DFT results

| crystal | space group | case | observed | method | remark | result |
|---|---|---|---|---|---|---|
| TmEu₂Sn₅ | Cmcm | - | - | PBE+U | - | volume 28 Å³ per atom |
| petedunnite (CaZnSi2O6) | C2/c | +1.5% shear strain between [100] and [010] | - | PBEsol | - | mean electron mass 0.40 electron masses |
| CsBiF₄ | R-3m | - | - | PBEsol | - | calculated smallest direct gap 4.594 eV |
| cesium lead chloride | Pm-3m | keeping the CsPbBr₃ lattice | unstrained CsPbCl3 (cubic perovskite, Pm-3m): shear modulus = 5.67 GPa (single crystal, 323 K, isotropic Hill average from single-crystal elastic constants, ultrasonic pulse) | PBE | - | shear modulus (Hill average) 6.92 GPa; Young's modulus (Hill average) 17.08 GPa; elastic constant C11 24.44 GPa; elastic constant C12 3.82 GPa; elastic constant C44 5.28 GPa |
| pyrochlore Lu₂Mn₂O₇ | - | - | - | PBEsol | - | volume 11 Å³ per atom |
| Li₂TaNbO₆ | R3 | (0001) plane strained biaxially by +2% | - | RPBE | - | calculated band gap 4.1 eV |
| Sr₂ZrVS₆ | P-3m1 | - | - | SevenNet-l3i5 (machine-learned potential) | - | energy of formation -1.5 eV per atom |
| Gd₂Rh₅CoB₂ | P4/mbm | - | - | PBE+U | - | lattice constant a 9.533 Å; lattice constant c 3.193 Å |
| HfTi₅Si₆ | Pmmm | - | - | r2SCAN | - | volume 15 Å³ per atom |
| LiAlNb₂O₆ | Pmm2 | at p = 4 GPa | - | r2SCAN | - | longest distance from Li to its first shell of neighbours 2.230 Å; change in volume -3.362 % |
| Y₂InGaO₆ | P-6m2 | (0001)-plane biaxial strain: +2%, cell clamped out of plane | - | MACE-MPA-0 (machine-learned potential) | - | energy relative to the unstrained cell 10.79 meV/atom; mean in-plane stress, positive in tension 5.975 GPa |
| LuAgZnP2 | P3m1 | - | - | PBEsol | - | bulk modulus 98 GPa |
| FeSi-type ruthenium monosilicide | P2₁3 | - | - | PBE | - | shear modulus (Hill average) 100.7 GPa; Young's modulus (Hill average) 259.9 GPa; elastic constant C11 292.9 GPa; elastic constant C12 163.4 GPa; elastic constant C44 135.4 GPa |
| tetragonal thallium monoselenide | - | - | bulk modulus = 26.8 GPa (TlSe type (TlSe I), polycrystal, 298 K, high-pressure X-ray diffraction) | r2SCAN | - | bulk modulus 27 GPa |
| silver copper sulfide | Cmcm | - | volume = 18.00 Å³/atom (diffraction) | PET-OMAD-S+D3(BJ) (machine-learned potential) | doubtful: it relaxed to a cell whose proportions differ from the given one's by over 8% | volume 16 Å³ per atom |
| CuBiTe2 | Pnma | - | - | MACE-MPA-0 (machine-learned potential) | - | bulk modulus 38 GPa |
| Pd₃Ag₃Sn₂ | Pmm2 | - | - | r2SCAN | - | volume 17 Å³ per atom |
| Zr₃GeO₈ | Immm | [010] axis strained uniaxially by -1% | - | PBE0@PBE | - | calculated band gap 4.6 eV |
| VNbO₄ | Cmmm | - | - | vdW-DF-C09 | - | density of states within about 0.2 eV of the Fermi level 0.588 states/eV per atom; spin polarisation near the Fermi level 83.81 %; largest spin moment on one atom 1.562 μB |
| ZrMoN2 | Pmma | - | - | optB88-vdW | - | density of states within about 0.4 eV of the Fermi level 0.342 states/eV per atom |
| Al₂Ga₂P₃As | Pm | - | - | HSE06@PBE | - | calculated band gap 1.9 eV |
| NaMg₄LaP₄ | P2/m | - | - | PBEsol | - | density 2.908 g/cm³; mean distance to the nearest neighbour 2.640 Å; lattice constant a 6.984 Å; lattice constant b 4.264 Å; lattice constant c 7.343 Å; β of the conventional cell 90.50 ° |
| WMo₂ReS₈ | Pmm2 | - | - | rev-vdW-DF2 | - | density of states within about 0.4 eV of the Fermi level 0.251 states/eV per atom |
| Sn3STe2 | P-3m1 | on the lattice of Pb3STe2 | - | WC | - | calculated band gap 0.0 eV |